First-principles data

Q: What does r²SCANh give for B3AlNP3 [Amm2]?
A: The theoretical band gap is 1.1 eV.

Task: estimate the r2SCAN result for Ag2IrZn8(001) [Immm] (film thickness 17.0 Å).
Answer: surface energy 1.0 J/m²

Q: What does BEEF-vdW give for a nitrogen substitutional on sulfur (N(S)) (next to 2 Mn and 1 Ni) in MnNiS4 [Imma] (N doping level: 12.5%) (remark: not the ground state)?
A: The density of states within about 0.4 eV of the Fermi level is 0.386 states/eV per atom, the spin polarisation near the Fermi level is -2.78 %, the net spin moment of the cell is 4.516 μB and the largest spin moment on one atom is 2.550 μB.

Task: estimate the HSE06 result for FrAsTeO6 [P312].
Answer: lattice constant a 5.018 Å and lattice constant c 7.071 Å

Task: estimate the PBEsol result for an arsenic substitutional on sulfur (As(S)) in N2STi2 [P6_3/mmc] (site fraction 1/6).
Answer: density of states within about 0.4 eV of the Fermi level 0.161 states/eV per atom

Q: What does PBEsol give for Ru3W(100) [I4/mmm] (film thickness 9.5 Å)?
A: The density of states within about 0.2 eV of the Fermi level is 0.990 states/eV per atom.

Q: What does PBEsol give for a neutral tin-on-silver antisite (Sn(Ag)) (site 1 of 2) in Ag2CuS4Sn [I-4] (supercell size: 32 atoms)?
A: The density of states within about 0.4 eV of the Fermi level is 0.324 states/eV per atom.

Task: estimate the r²SCAN+D3(BJ)+SOC result for B substituting for N (site 3 of 3) in Hf3Zr2TiN6 [P-3m1] (1 in 24) (remark: doubtful: it includes the strain energy of another functional's geometry).
Answer: substitution energy 2.3 eV

Task: estimate the HSE06 result for a neutral sulfur-on-magnesium antisite (S(Mg)) in MgSSe2Zn2 [I-4m2] (supercell size: 54 atoms).
Answer: mean outward shift of the defect site's first shell of neighbours 0.046 Å and largest shift of a host atom 0.245 Å

Task: estimate the PBEsol+DMFT result for Pb substituting for Fe in tetragonal Fe2B [I4/mcm] (1 in 16).
Answer: largest lasting moment of a d shell in the paramagnet 1.412 μB and largest instantaneous moment of a d shell 2.172 μB

Task: estimate the HSE06 result for a sodium substitutional on magnesium (Na(Mg)) in wurtzite-stannite Cu2MgS4Si (site fraction 1/4) (remark: doubtful: a hybrid seldom loses a moment, so this one has probably kept a false state from its start).
Answer: theoretical widest gap near the Fermi level 3.129 eV, theoretical gap between filled and empty levels 0.000 eV, net spin moment of the cell 0.000 μB and largest spin moment on one atom 0.000 μB
In experiments on undoped Cu2MgS4Si (Pmn21), the band gap is 3.2 eV (powder, UV/Vis/NIR diffuse reflectance).

Q: What does SOGGA give for Co2Fe3Mn [Cmmm] (remark: doubtful: it includes the strain energy of another functional's geometry)?
A: The formation energy is 0.1 eV per atom.